| crystal | space group | case | functional | result | observed |
|---|---|---|---|---|---|
| Pb2TiSnO6 | Pmm2, No. 25 | - | PBE | a 4.034 angstrom; unit-cell parameter b 8.003 angstrom; unit-cell edge length c 4.277 angstrom; D_calc 8.141 g/cc; mean nearest-neighbour (NN) spacing 2.065 angstrom | - |
| GaAlB2N4 | P3m1, No. 156 | - | PBE+D3(BJ) | a 2.612 angstrom; unit-cell edge length c 13.75 angstrom; D_calc 3.566 g/cc; mean nearest-neighbour (NN) spacing 1.749 angstrom; distance from nitrogen to the closest atom in its first coordination shell 1.508 angstrom; first-shell N bond distance (max.) 2.104 angstrom | - |
| HfSnSe4 | - | two-dimensional crystal, uniaxial Δa/a_0 = -1%, with a the shortest lattice vector | PBE | a 3.715 angstrom; unit-cell parameter b 6.790 angstrom; mean nearest-neighbour (NN) spacing 2.701 angstrom; vertical distance between the top and bottom atoms 3.205 angstrom; distance from selenium to the closest atom in its first coordination shell 2.682 angstrom; first-shell Se bond distance (max.) 2.814 angstrom | - |
| PdCo2RuGe2 | P-6m2, No. 187 | - | PBE | a 4.244 angstrom; unit-cell edge length c 5.202 angstrom; D_calc 9.629 g/cc; mean nearest-neighbour (NN) spacing 2.490 angstrom; distance from cobalt to the closest atom in its first coordination shell 2.568 angstrom; first-shell Co bond distance (max.) 2.782 angstrom | - |
| LaAgZn | P-6m2, No. 187 | - | PBE | a 4.744 angstrom; unit-cell edge length c 3.682 angstrom; D_calc 7.222 g/cc; mean nearest-neighbour (NN) spacing 2.926 angstrom; distance from lanthanum to the closest atom in its first coordination shell 3.300 angstrom; first-shell La bond distance (max.) 3.682 angstrom | - |
| HfTiGe2 | Cmmm, No. 65 | - | PBE | a 3.841 angstrom; unit-cell parameter b 4.862 angstrom; unit-cell edge length c 7.567 angstrom; D_calc 8.734 g/cc; mean nearest-neighbour (NN) spacing 2.664 angstrom | - |
| H2CoO2 | P-3m1 | -0.8% biaxial strain in the (0001) plane | r²SCAN+rVV10 | a 3.095 angstrom; unit-cell edge length c 4.543 angstrom; D_calc 4.095 g/cc; mean nearest-neighbour (NN) spacing 1.190 angstrom; distance from oxygen to the closest atom in its first coordination shell 0.968 angstrom; first-shell O bond distance (max.) 0.968 angstrom | unstrained H2CoO2 (P-3m1): a = 3.173, c = 4.64 Å (powder, X-ray diffraction); unstrained H2CoO2 (β, C6 type, P-3m1): density = 3.81 g/cm³ |
| Ca2OF2 | Cmmm, No. 65 | - | r2SCAN | a 3.549 angstrom; unit-cell parameter b 13.36 angstrom; unit-cell edge length c 3.030 angstrom; D_calc 3.102 g/cc; mean nearest-neighbour (NN) spacing 2.303 angstrom; distance from calcium to the closest atom in its first coordination shell 2.210 angstrom | - |
| ScAl2N3 | P63mc, No. 186 | - | PBEsol | a 3.235 angstrom; unit-cell edge length c 15.42 angstrom; D_calc 3.349 g/cc; mean nearest-neighbour (NN) spacing 1.922 angstrom; distance from scandium to the closest atom in its first coordination shell 2.002 angstrom; first-shell Sc bond distance (max.) 2.143 angstrom | - |
| Cd4MnSe5 | R3m, No. 160 | at a pressure of 4 GPa | PBEsol | a 4.188 angstrom; unit-cell edge length c 50.83 angstrom; D_calc 5.804 g/cc; mean nearest-neighbour (NN) spacing 2.542 angstrom; distance from manganese to the closest atom in its first coordination shell 2.444 angstrom; first-shell Mn bond distance (max.) 2.488 angstrom | - |
| Ag2Bi | P6/mmm, No. 191 | - | PBE | a 4.940 angstrom; unit-cell edge length c 3.230 angstrom; D_calc 10.33 g/cc; mean nearest-neighbour (NN) spacing 2.978 angstrom | - |
| LuNiFeO4 | R3m, No. 160 | - | PBE | a 3.419 angstrom; unit-cell edge length c 24.50 angstrom; D_calc 7.102 g/cc; mean nearest-neighbour (NN) spacing 1.966 angstrom; distance from iron to the closest atom in its first coordination shell 1.875 angstrom; first-shell Fe bond distance (max.) 1.975 angstrom | - |
| Ga2AlAs3 | Imm2 | +2% biaxial strain in the (001) plane | PBEsol | a 4.091 angstrom; unit-cell parameter b 12.27 angstrom; unit-cell edge length c 5.557 angstrom; D_calc 4.659 g/cc; mean nearest-neighbour (NN) spacing 2.469 angstrom; distance from arsenic to the closest atom in its first coordination shell 2.468 angstrom | - |
| ZrTi3O8 | Cm, No. 8 | under biaxial strain of +1.5% in the (010) plane | PBEsol | a 10.72 angstrom; unit-cell parameter b 3.791 angstrom; unit-cell edge length c 7.764 angstrom; D_calc 4.086 g/cc; mean nearest-neighbour (NN) spacing 1.929 angstrom; distance from titanium to the closest atom in its first coordination shell 1.879 angstrom | - |
| SrAl2ZrO6 | P4/mmm, No. 123 | - | PBEsol | a 3.672 angstrom; unit-cell edge length c 7.364 angstrom; D_calc 5.499 g/cc; mean nearest-neighbour (NN) spacing 1.975 angstrom | - |
| In3NPAs | P3m1 | - | PBEsol | a 3.981 angstrom; unit-cell edge length c 9.940 angstrom; D_calc 5.652 g/cc; mean nearest-neighbour (NN) spacing 2.368 angstrom | - |
| ScYAl2N4 | P2/m, No. 10 | - | PBEsol | a 5.320 angstrom; unit-cell parameter b 3.118 angstrom; unit-cell edge length c 5.400 angstrom; D_calc 4.801 g/cc; mean nearest-neighbour (NN) spacing 2.142 angstrom; conventional unit-cell parameter β 109.7 ° | - |
| Ti2VTa2C5 | R-3m | -1.5% biaxial strain in the (0001) plane | r2SCAN | a 3.036 angstrom; unit-cell edge length c 37.89 angstrom; D_calc 9.363 g/cc; mean nearest-neighbour (NN) spacing 2.153 angstrom; distance from carbon to the closest atom in its first coordination shell 2.108 angstrom; first-shell C bond distance (max.) 2.194 angstrom | - |
| CoRhO3 | Cmcm | - | PBE+U | a 3.224 angstrom; unit-cell parameter b 5.484 angstrom; unit-cell edge length c 12.42 angstrom | - |
| In3AlN4 | Pc, No. 7 | under biaxial strain of +2% in the (001) plane | r2SCAN | a 5.665 angstrom; unit-cell parameter b 7.029 angstrom; unit-cell edge length c 5.820 angstrom; D_calc 6.126 g/cc; mean nearest-neighbour (NN) spacing 2.036 angstrom; distance from indium to the closest atom in its first coordination shell 2.135 angstrom | - |
| RuIrO4 | P-421m, No. 113 | under biaxial strain of +3% in the (110) plane | r2SCAN | a 4.530 angstrom; unit-cell edge length c 6.485 angstrom; D_calc 8.927 g/cc; mean nearest-neighbour (NN) spacing 1.978 angstrom; distance from oxygen to the closest atom in its first coordination shell 1.931 angstrom; first-shell O bond distance (max.) 2.057 angstrom | - |
| K2NiF4 | I4/mmm, No. 139 | - | PBEsol | a 3.986 angstrom; unit-cell edge length c 12.95 angstrom; D_calc 3.436 g/cc; mean nearest-neighbour (NN) spacing 2.169 angstrom | a = 4.01, c = 13.08 Å (K2NiF4 type) |
| Cu2GaAlS4 | I-4, No. 82 | under biaxial strain of +2.25% in the (001) plane | PBE | a 5.494 angstrom; unit-cell edge length c 10.34 angstrom; D_calc 3.746 g/cc; mean nearest-neighbour (NN) spacing 2.315 angstrom; distance from sulfur to the closest atom in its first coordination shell 2.297 angstrom; out-of-plane strain normal to (001) -2.676 % | - |
| Cs2SrV4O12 | P4/mmm | - | PBEsol | a 7.901 angstrom; unit-cell edge length c 5.581 angstrom; D_calc 3.571 g/cc; mean nearest-neighbour (NN) spacing 1.892 angstrom; distance from vanadium to the closest atom in its first coordination shell 1.649 angstrom; first-shell V bond distance (max.) 1.790 angstrom | a = 7.916, c = 5.58 Å (diffraction) |